Simulation summary

AM05 predicts that breithauptite (nickel monoantimonide) (P6_3/mmc) has a bulk modulus of 129 GPa.
HSE06 predicts that ZnHgSe2 (P3m1) has a computed electronic band gap of 0.82 eV.
In experiments on unstrained ZnO (P63mc), the band gap is 3.2 eV (bulk). HSE06@PBE gives wurtzite ZnO (P63mc) (+1% biaxial strain in the (0001) plane, other dimensions held) a computed smallest valence-to-conduction band gap at the same k-point of 2.544 eV.
PET-MAD-S 1.6 (machine-learned potential) predicts that NbTaGe2 (P-6m2) has a formation energy per atom of 0.23 eV per atom.
SevenNet-l3i5 (machine-learned potential) predicts that Ge3Si (P-4m2) (under uniaxial strain of +3% in the [001] direction) has a total energy per atom referenced to zero strain of 4.793 meV atom⁻¹ and a uniaxial stress σ (positive in tension) of 2.280 GPa.
PET-MAD-S 1.6 (machine-learned potential) gives GaAlScN3 (P3m1) an isotropic shear modulus μ (Hill approximation) of 149.2 GPa, a Hill Young's modulus E_H of 369.8 GPa, an elastic modulus C11 of 484.6 GPa, an elastic modulus C12 of 140.8 GPa, an elastic modulus C13 of 85.32 GPa and an elastic modulus C33 of 534.6 GPa.
LDA (VWN) predicts that ScAl2N3 (P3m1) (on the lattice of GaAl2N3) has a computed smallest valence-to-conduction band gap at the same k-point of 3.014 eV.
In the lab, SrO (Fm-3m) shows a longitudinal speed of sound of 5.77 km/s (rock salt, polycrystal), a transverse speed of sound of 3.43 km/s (300 K, Hill average of single-crystal elastic constants) and a Debye temperature of 437.8 K (rock salt, 298 K, from elastic constants, Hill average of single-crystal elastic constants, ultrasonic pulse). PET-OMAD-S (machine-learned potential) predicts that B1 strontium monoxide has a longitudinal sound speed in the polycrystalline material of 5.641 km s⁻¹, a transverse sound velocity v_t of the polycrystalline aggregate of 3.304 km s⁻¹ and a θ_D^el of 425.7 K.
GFN1-xTB (tight binding) predicts that w-boron nitride ((11-20)-plane biaxial strain: -1.6%) has a m_h* (harmonic average over directions) of 0.991 m_0, a total energy per atom referenced to zero strain of 9.895 meV atom⁻¹ and an average in-plane normal stress (+ tensile, − compressive) of -17.23 GPa.
In experiments on unstrained GeTe (R3m), the optical gap is 0.5 eV. PBEsol0 predicts that alpha-germanium(II) telluride (R3m) (under uniaxial strain of -1% in the [1-100] direction) has a computed electronic band gap of 1.22 eV.
Measurements on CaSe (Fm-3m) find a bulk modulus of 52 GPa (298 K, isothermal). PBEsol predicts that calcium monoselenide (P6_3/mmc) has a bulk modulus of 40 GPa.
Experiment gives NiYSb (F-43m) at ambient pressure a thermal conductivity of 2.3 W/(m K) (300 K, lattice part). PET-OMat-S (machine-learned potential) gives NiYSb (F-43m) (at p = 4.5 GPa) a mean κ_lat (T = 300 K) of 10.68 W/m·K and a directionally averaged lattice thermal conductivity at room temperature without isotope scattering of 11.01 W/m·K.